Simulation summary

DFT (PBEsol) gives bcc Mo (ε_[111] = +3%, uniaxial) an electrical resistivity at 300 K of 5.6 micro-ohm cm. Experiment gives unstrained Mo (Im-3m) a resistivity of 5.2 μΩ cm (293 K).
DFT (PBEsol) predicts that ScMg in Pm-3m (on the lattice of ScAg) has an electrical resistivity at 300 K of 27.8 micro-ohm cm.
DFT (PBEsol) predicts that rutile-type IrO₂ has an electrical resistivity at 300 K of 8.0 micro-ohm cm. In the lab, it shows a resistivity of 30 μΩ cm (295 K).
DFT (PBEsol) gives orthorhombic B₂Os in Pmmn (+2.4% equibiaxial strain in (010)) an electrical resistivity at 300 K of 27.2 micro-ohm cm. In the lab, unstrained B2Os (orthorhombic, Pmmn) shows a resistivity of 36 μΩ cm (ceramic, 300 K, four-probe ac resistivity).
DFT (PBEsol) gives ZrVN in P4/nmm (on the lattice of TaVN) an electrical resistivity at 300 K of 14.7 micro-ohm cm.
DFT (PBEsol) gives rock-salt CTa in Fm3̄m an electrical resistivity at 300 K of 15.0 micro-ohm cm. In the lab, it shows a resistivity of 30 μΩ cm (fcc, 293 K).
r2SCAN meta-GGA gives TaWNb2 in F-43m an electrical resistivity at 300 K of 11.0 micro-ohm cm.
DFT (PBEsol) gives L12 Cu₃Pd in Pm3̄m (-0.8% equibiaxial strain in (001)) an electrical resistivity at 300 K of 2.6 micro-ohm cm.
r2SCAN meta-GGA gives face-centered cubic Ag (applied [001]–[110] shear of +1.5%) an electrical resistivity at 300 K of 1.8 micro-ohm cm. As measured, unstrained Ag (fcc, Fm-3m) has a resistivity of 1.6 μΩ cm (293 K).
DFT (PBEsol) predicts that Be in P6₃/mmc (-1.5% equibiaxial strain in (101̄0)) has an electrical resistivity at 300 K of 3.3 micro-ohm cm. In the lab, unstrained Be (α hcp, P63/mmc) shows a resistivity of 4 μΩ cm (293 K).
DFT (PBEsol) gives Al₆Cu in R3̄ (using the AgAl₆ cell parameters) an electrical resistivity at 300 K of 7.6 micro-ohm cm.
r2SCAN meta-GGA gives TaMo2 in P-3m1 an electrical resistivity at 300 K of 4.8 micro-ohm cm.
r2SCAN meta-GGA gives γ-AlTi (superlattice period 1 + 1) an electrical resistivity at 300 K of 17.1 micro-ohm cm. In the lab, AlTi (phase not stated) shows a resistivity of 48.5 μΩ cm (fused sample).
DFT (PBEsol) gives HfZr2NbN4 in P-6m2 an electrical resistivity at 300 K of 34.9 micro-ohm cm.
DFT (PBEsol) gives 211 MAX phase AlCNb₂ (using the Nb₂GaC cell parameters) an electrical resistivity at 300 K of 15.7 micro-ohm cm. In experiments on unstrained AlCNb2 (P63/mmc), the resistivity is 39 μΩ cm (295 K).
DFT (PBEsol) predicts that Na in Im3̄m has an electrical resistivity at 300 K of 3.6 micro-ohm cm. When it is measured, the resistivity is 4.2 μΩ cm (DC).
DFT (PBEsol) gives CsCl-type RuTi an electrical resistivity at 300 K of 5.1 micro-ohm cm.
DFT (PBEsol) predicts that AsCNb₂ MAX phase in P6₃/mmc has an electrical resistivity at 300 K of 17.6 micro-ohm cm. Experiment gives it a resistivity of 130 μΩ cm (211 MAX phase, 300 K).
r2SCAN meta-GGA predicts that Li in Im-3m has an electrical resistivity at 300 K of 9.9 micro-ohm cm. Experimentally, it has a resistivity of 9.47 μΩ cm (298 K).
DFT (PBEsol) predicts that BV₂ in P3̄m1 (using the CV₂ cell parameters) has an electrical resistivity at 300 K of 21.1 micro-ohm cm.
DFT (PBEsol) gives hexagonal PdTe (-1.5% equibiaxial strain in (0001)) an electrical resistivity at 300 K of 22.9 micro-ohm cm. Experiment gives unstrained PdTe (NiAs-type hexagonal, P63/mmc) a resistivity of 61.7 μΩ cm (single crystal, 300 K, four-probe resistivity).
DFT (PBEsol) predicts that rock-salt CZr in Fm3̄m (ε_[110] = -1.5%, uniaxial) has an electrical resistivity at 300 K of 15.6 micro-ohm cm. Experiment gives unstrained CZr (cubic, Fm-3m) a resistivity of 63 μΩ cm.
DFT (PBEsol) predicts that hexagonal close-packed Ti (-1.6% equibiaxial strain in (0001)) has an electrical resistivity at 300 K of 44.9 micro-ohm cm. When unstrained Ti (P63/mmc) is measured, the resistivity is 39 μΩ cm (polycrystal, 273 K, handbook value).
DFT (PBEsol) gives B₂CLaRh₂ in I4/mmm (using the LaNi₂B₂C cell parameters) an electrical resistivity at 300 K of 11.9 micro-ohm cm.